K2MnGeF6 [R-3], spins parallel by AM05 -> largest spin moment on one atom 4.534 μB
trigonal Fe3NbO14Si2Sr3 [P321, trigonal], spins up-up-down by OFR2 (remark: doubtful: differences from other cells or methods may come from unequal k-meshes, smearings or other settings) -> largest spin moment on one atom 3.903 μB; vs lab value: Fe3NbO14Si2Sr3 (P321): ordered moment 3.87 μB (for Fe, 1.8 K, neutron powder diffraction)
cubic ordered Hf0.5Zr0.5Mn2 [F-43m, cubic], spins up-up-down-down by DFT-r2SCAN (remark: doubtful) -> largest spin moment on one atom 3.145 μB, energy relative to the parallel start -185.7 meV per Mn atom
CaMo2O4 [I41/amd] by DFT (LDA) -> largest spin moment on one atom 1.204 μB
NiAs-type CrS [P63/mmc, hexagonal], on the lattice of NbS by HSE12s -> largest spin moment on one atom 3.844 μB; vs lab value: unstrained CrS (C2/c): ordered moment 3.4 μB (for Cr, 77 K)
W2V2SSe7 [P3m1] by HSE06+D3(BJ) -> largest spin moment on one atom 1.238 μB
double perovskite Ba2NiO6W by PBEsol+U -> largest spin moment on one atom 1.768 μB; vs lab value: ordered moment 2.3 μB (perovskite, for Ni, neutron diffraction)
rhombohedral FSSm [R-3m, rhombohedral] by DFT-HSE06 -> largest spin moment on one atom 5.013 μB
tetragonal Ba3N2NiO [P4/mmm, tetragonal] by LDA+U -> largest spin moment on one atom 1.334 μB
PrNi5 [P6/mmm], +0.8% biaxial strain in the (0001) plane by PBEsol+SOC (remark: doubtful) -> largest spin moment on one atom 1.649 μB
Rb2LiCrI6 [P-3m1] by AM05+U+SOC -> largest spin moment on one atom 3.378 μB, largest orbital moment on one atom, in size 0.078 μB
hexagonal O8U3 [P-62m, hexagonal] by HSE12s -> largest spin moment on one atom 0.602 μB
triclinic MnNaO5P [P-1, triclinic], +4.5% shear strain between [001] and [010] by TASK -> largest spin moment on one atom 2.895 μB
orthorhombic SeV [Cmcm, orthorhombic] by PBEsol+SOC -> largest spin moment on one atom 2.077 μB, largest orbital moment on one atom, in size 0.007 μB
cubic Cs2F6Ru [Fm-3m, cubic] by mBEEF -> largest spin moment on one atom 1.569 μB
BaCoSeSO8 [Cm], spins parallel by DFT-r2SCAN -> largest spin moment on one atom 2.702 μB
rhombohedral Mn2Na2NiO6 [R3, rhombohedral], on the lattice of NiAg2Mn2O6 by DFT-PBEsol -> largest spin moment on one atom 2.698 μB
trigonal O6RuSrTe [P312, trigonal] by r²SCAN0 -> largest spin moment on one atom 1.631 μB
rhombohedral Cr2GaN [R-3m, rhombohedral] by DFT-HSE06 -> largest spin moment on one atom 2.988 μB; vs lab value: Cr2GaN (P63/mmc): ordered moment 1.56 μB (for Cr, 6 K, neutron powder diffraction)
monoclinic O6UV2 [C2/m, monoclinic] by DFT-HSE06 -> largest spin moment on one atom 1.432 μB
Ba2CuSi2O7 [P-421m] by DFT-PBEsol -> largest spin moment on one atom 0.615 μB
VTe [Cmcm] by DFT-HSE06 -> largest spin moment on one atom 2.435 μB
trigonal ClEu2H3 [P-3m1, trigonal], +2.4% biaxial strain in the (0001) plane, other dimensions held by DFT-PBEsol -> largest spin moment on one atom 6.674 μB, energy relative to the unstrained cell 6.503 meV/atom, mean in-plane stress, positive in tension 2.782 GPa
rhombohedral CrLa2MgO6 [R-3, rhombohedral] by LDA+U -> largest spin moment on one atom 2.259 μB
rhombohedral BiCa2O6Os [R-3, rhombohedral] by PBEsol+SOC -> largest spin moment on one atom 1.643 μB, largest orbital moment on one atom, in size 0.122 μB
orthorhombic Cl3FMnTl2 [Immm, orthorhombic] by DFT-HSE06 (remark: not the ground state) -> largest spin moment on one atom 4.380 μB
monoclinic C12H20CoN2O12 [C2/m, monoclinic], at 1 GPa by vdW-DF-C09 -> largest spin moment on one atom 2.648 μB
cubic BaFeO6SrY [F-43m, cubic] by DFT-HSE06 -> largest spin moment on one atom 2.829 μB
Mn2TaNbO8 [P2] by DFT-r2SCAN -> largest spin moment on one atom 3.690 μB, median energy of the optical transitions 4.674 eV
monoclinic CrH6Na3 [C2/m, monoclinic] by mBJ -> largest spin moment on one atom 2.846 μB, median energy of the optical transitions 8.458 eV
rhombohedral BiFe2NbO6 [R3, rhombohedral] by optB88-vdW -> largest spin moment on one atom 3.566 μB
monoclinic ReS2Se2Sn [C2/m, monoclinic] by r²SCAN+rVV10 (remark: doubtful: differences from other cells or methods may come from unequal k-meshes, smearings or other settings) -> largest spin moment on one atom 1.829 μB